First-principles data

## Al<sub>3</sub>Y<sub>3</sub>La<sub>3</sub>LiSe<sub>14</sub> [P3, trigonal]
evGW0 results
calculated E<sub>g</sub>: 3.75 eV

## LaBe2B2O6F [Pmn21]
HSE06 with spin-orbit coupling results
calculated E<sub>g</sub>: 7.11 eV

## CuLuO<sub>2</sub> [P4<sub>2</sub>/mmc, tetragonal]
TASK results
calculated E<sub>g</sub>: 3.02 eV

## Ba<sub>2</sub>Ge<sub>4</sub>Te<sub>3</sub>Se<sub>7</sub> [Cc, monoclinic]
G0W0 with spin-orbit coupling results
calculated E<sub>g</sub>: 1.87 eV

## GaSe<sub>2</sub> [Pnnm, orthorhombic]
DFT-HSE06 results
calculated E<sub>g</sub>: 0.45 eV

## calcium sulfate [Pnma, orthorhombic]
DFT-HSE06 results
calculated E<sub>g</sub>: 7.89 eV

## HgBeTe2 (mercury beryllium telluride) [I-42d], start: r²SCAN
GW (G0W0 from r2SCAN) results
calculated E<sub>g</sub>: 2.14 eV

## WCaN<sub>2</sub> [R3m, rhombohedral]
DFT-HSE06 results
calculated E<sub>g</sub>: 0.91 eV

## NiAs-type vanadium monotelluride
r2SCANh results
calculated E<sub>g</sub>: 1.42 eV

## B4O3N2 [P21/m]
r2SCAN+rVV10 results
calculated E<sub>g</sub>: 5.43 eV

## PbSnSe4 [P4122]
DFT-HSE06 results
calculated E<sub>g</sub>: 0.36 eV

## Tb<sub>4</sub>Ba<sub>3</sub>O<sub>9</sub> [R32, rhombohedral]
DFT-HSE06 results
remark: 4f levels left out
calculated E<sub>g</sub>: 4.69 eV

## Rb4Cu7Se7 [C2221]
r2SCAN+rVV10 results
calculated E<sub>g</sub>: 0.00 eV

## cesium auride [Fm-3m, cubic]
DD-r2SCANH with spin-orbit coupling results
calculated E<sub>g</sub>: 3.35 eV
measured: CsAu (Pm-3m): optical gap = 2.6 eV (optical absorption)

## RbPd2P2 [Cmcm]
DFT-r2SCAN results
calculated E<sub>g</sub>: 0.00 eV

## HfBa<sub>2</sub>Te<sub>4</sub> [Pbam, orthorhombic]
DFT-HSE06 results
calculated E<sub>g</sub>: 1.05 eV